DFT results

formula & symmetry & method & remark & formation enthalpy [eV/atom] & expt. \\
\hline
MgSnGeO$_5$ & Amm2 & r²SCAN & - & -2.04 & - \\
PtSSe & P2$_1$/m & LDA & doubtful: it includes the strain energy of another functional's geometry & -0.45 & - \\
LaFeO$_3$ (lanthanum iron oxide) & R$\bar{3}$c & WC & doubtful: it includes the strain energy of another functional's geometry & -2.45 & LaFeO3 (Pnma): formation enthalpy -1374 kJ/mol, or -2.848 eV/atom (298 K) \\
AuScSSe & P3m1 & PBE+D3(BJ) & - & -0.91 & - \\
AuCuSn$_8$ & C222 & RPBE & - & 0.04 & - \\
WAsBr & Pm & r2SCAN+D3(BJ) & - & -0.03 & - \\
ordered LiTa$_{0.5}$Nb$_{0.5}$O$_3$ & R$\bar{3}$ & PBEsol & doubtful: it includes the strain energy of another functional's geometry & -2.65 & - \\
ScAlGa$_6$O$_{12}$ & P1 & r²SCAN & - & -2.40 & - \\
Li3AgBe4P4 & I4mm, no. 107 & PET-OMat-S (machine-learned potential) & - & -0.47 & - \\
Sn3Ge5Si4C4 & Cm & LAK & doubtful: it includes the strain energy of another functional's geometry & 0.36 & - \\
Ta3Nb3C5N & C2 & BLYP & doubtful: it includes the strain energy of another functional's geometry & -0.43 & - \\
ordered W$_{0.4}$Mo$_{0.6}$ & C2/m & LDA & doubtful: it includes the strain energy of another functional's geometry & 0.02 & - \\
ordered In$_{0.8}$Ga$_{0.2}$P$_{0.4}$As$_{0.6}$ & Imm2 & PBE+D3 & doubtful: it includes the strain energy of another functional's geometry & -0.26 & - \\
Sc$_4$AlGaN$_6$ & Cm & PBEsol & - & -1.55 & - \\
Au$_2$Ag$_7$InSn$_2$ & Amm2 & PET-MAD-S 1.6 (machine-learned potential) & - & 0.07 & - \\
WAs$_2$ (tungsten diarsenide) & C2/m & PBE & - & -0.06 & - \\
SnS (stannous sulfide) & Pnma & WC & doubtful: it includes the strain energy of another functional's geometry & -0.50 & formation enthalpy -25 kcal/mol (298 K) \\
Ga$_2$AlPAs$_2$ & Imm2 & PET-OMAD-S (machine-learned potential) & - & -0.38 & - \\
K$_2$TeCl$_6$ (potassium hexachlorotellurate(IV)) & Fm$\bar{3}$m & PBE & - & -1.28 & - \\
NiAs-type SnCu & - & PBE & - & -0.03 & - \\
ordered Ta$_{0.5}$Nb$_{0.5}$N & P$\bar{6}$ & PBE & - & -1.17 & - \\
SiSeS & I2$_1$2$_1$2$_1$ & r²SCAN & doubtful: it includes the strain energy of another functional's geometry & -0.62 & - \\
ordered YRe$_2$Si$_{0.5}$Ge$_{0.5}$C & Amm2 & r²SCAN & - & -0.47 & - \\
W$_2$Ti$_2$C$_3$Si & P$\bar{3}$m1 & PBE & doubtful: it includes the strain energy of another functional's geometry & -0.45 & - \\